PBEsol run on Ba2Mn2OSe2F2 [I4/mmm, no. 139], non-spin-polarized (remark: doubtful) finished: cell length c = 19.19 Å [experimental value: Ba2Mn2OSe2F2 (I4/mmm): a = 4.276, c = 19.592 Å (powder, 295 K, X-ray Rietveld refinement)]
PBE run on tetragonal CsAuI3, biaxial ε_∥ = +1.2%, (100) plane finished: cell length c = 12.66 Å, density = 5.185 g cm⁻³, average nearest-neighbour interatomic distance = 2.981 Å, shortest I–neighbor distance in the first coordination shell = 2.619 Å, first-shell I bond distance (max.) = 2.697 Å, (100) out-of-plane strain = -0.890 % [experimental value: unstrained CsAuI3 (tetragonal distorted perovskite, I4/mmm): a = 8.285, c = 12.085 Å (single crystal, 298 K, single-crystal X-ray diffraction)]
PBEsol run on LaMnZn2 [P4/mmm], -3% uniaxial strain along [100] finished: cell length c = 7.173 Å, density = 7.388 g cm⁻³, average nearest-neighbour interatomic distance = 2.735 Å, shortest La–neighbor distance in the first coordination shell = 3.101 Å, first-shell La bond distance (max.) = 3.586 Å, average Poisson strain = 1.332 %
PBE run on HfNbC2 [P4/mmm, no. 123], biaxial ε_∥ = -1.6%, (100) plane finished: cell length c = 4.480 Å, density = 10.59 g cm⁻³, average nearest-neighbour interatomic distance = 2.240 Å, shortest C–neighbor distance in the first coordination shell = 2.240 Å, first-shell C bond distance (max.) = 2.274 Å, (100) out-of-plane strain = 0.940 %
r²SCAN run on Ba4PdO6 [R-3c, no. 167], biaxial ε_∥ = +1.6%, (10-10) plane finished: cell length c = 12.91 Å, density = 6.391 g cm⁻³, average nearest-neighbour interatomic distance = 2.320 Å, shortest Ba–neighbor distance in the first coordination shell = 2.632 Å, first-shell Ba bond distance (max.) = 2.972 Å, (10-10) out-of-plane strain = -1.283 %
PBE run on α-AlH3, biaxial ε_∥ = -2.4%, (0001) plane finished: cell length c = 11.93 Å, density = 1.506 g cm⁻³, average nearest-neighbour interatomic distance = 1.722 Å, shortest Al–neighbor distance in the first coordination shell = 1.722 Å, first-shell Al bond distance (max.) = 1.722 Å, (0001) out-of-plane strain = 0.684 % [experimental value: unstrained AlH3 (α, R-3c): a = 4.449, c = 11.804 Å, density 1.477 g/cm³]
rev-vdW-DF2 run on WMoS2Te2 [P-6m2, no. 187], biaxial ε_∥ = +0.8%, (10-10) plane finished: cell length c = 13.36 Å, density = 7.620 g cm⁻³, average nearest-neighbour interatomic distance = 2.583 Å, shortest Mo–neighbor distance in the first coordination shell = 2.454 Å, first-shell Mo bond distance (max.) = 2.463 Å, (10-10) out-of-plane strain = -0.293 %
PBEsol run on Rh2Al5 [P63/mmc], +1.5% biaxial strain in the (10-10) plane finished: cell length c = 7.947 Å, density = 5.274 g cm⁻³, average nearest-neighbour interatomic distance = 2.468 Å, shortest Al–neighbor distance in the first coordination shell = 2.440 Å, first-shell Al bond distance (max.) = 3.122 Å, (10-10) out-of-plane strain = -1.022 % [experimental value: unstrained Rh2Al5 (hexagonal, P63/mmc): c = 7.854 Å (X-ray powder diffraction)]
PBE run on RuCo3GeSi3 [R3, no. 146], +0.8% uniaxial deformation along [11-20] finished: cell length c = 8.006 Å, density = 7.535 g cm⁻³, average nearest-neighbour interatomic distance = 2.345 Å, shortest Ru–neighbor distance in the first coordination shell = 2.417 Å, first-shell Ru bond distance (max.) = 2.868 Å, average Poisson strain = -0.229 %
PBEsol run on SnSi4Ge5 [R3m, no. 160], biaxial ε_∥ = -1%, (10-10) plane finished: cell length c = 48.60 Å, density = 4.433 g cm⁻³, average nearest-neighbour interatomic distance = 2.399 Å, shortest Sn–neighbor distance in the first coordination shell = 2.532 Å, first-shell Sn bond distance (max.) = 2.614 Å, (10-10) out-of-plane strain = 0.633 %
PBE run on Ti2Si2MoC5 [R3m, no. 160], biaxial ε_∥ = -0.5%, (10-10) plane finished: cell length c = 40.83 Å, density = 4.274 g cm⁻³, average nearest-neighbour interatomic distance = 1.946 Å, shortest Si–neighbor distance in the first coordination shell = 1.874 Å, first-shell Si bond distance (max.) = 1.947 Å, (10-10) out-of-plane strain = 0.397 %
PBE run on CuCd2GaS4 [I-42m, no. 121], biaxial ε_∥ = -3.6%, (100) plane finished: cell length c = 10.98 Å, density = 4.630 g cm⁻³, average nearest-neighbour interatomic distance = 2.371 Å, shortest S–neighbor distance in the first coordination shell = 2.318 Å, first-shell S bond distance (max.) = 2.530 Å, (100) out-of-plane strain = 4.675 %
PBEsol run on HfTiAg [I4mm, no. 107], biaxial ε_∥ = -1%, (100) plane finished: cell length c = 11.47 Å, density = 10.28 g cm⁻³, average nearest-neighbour interatomic distance = 2.833 Å, shortest Ag–neighbor distance in the first coordination shell = 2.806 Å, first-shell Ag bond distance (max.) = 3.099 Å, (100) out-of-plane strain = 0.949 %
PBEsol run on β-Si3N4 [P6_3/m, no. 176], +2.4% uniaxial deformation along [1-100] finished: cell length c = 2.903 Å, density = 3.143 g cm⁻³, average nearest-neighbour interatomic distance = 1.742 Å, shortest Si–neighbor distance in the first coordination shell = 1.740 Å, first-shell Si bond distance (max.) = 1.758 Å, average Poisson strain = -0.646 % [experimental value: unstrained Si3N4 (P63/m): density 3.2 g/cm³ (ceramic, hot-pressed, >95% Si3N4); unstrained Si3N4 (β, P63/m): a = 7.604, c = 2.908 Å]
PBEsol run on MgZn2O3 [P3m1, no. 156], biaxial ε_∥ = -0.75%, (10-10) plane finished: cell length c = 15.40 Å, density = 4.770 g cm⁻³, average nearest-neighbour interatomic distance = 1.969 Å, shortest Zn–neighbor distance in the first coordination shell = 1.970 Å, first-shell Zn bond distance (max.) = 1.986 Å, (10-10) out-of-plane strain = 0.818 %
PBEsol run on WMoN2 [R3, no. 146], biaxial ε_∥ = -1.2%, (11-20) plane finished: cell length c = 16.86 Å, density = 13.15 g cm⁻³, average nearest-neighbour interatomic distance = 2.147 Å, shortest W–neighbor distance in the first coordination shell = 2.140 Å, first-shell W bond distance (max.) = 2.153 Å, (11-20) out-of-plane strain = 1.010 %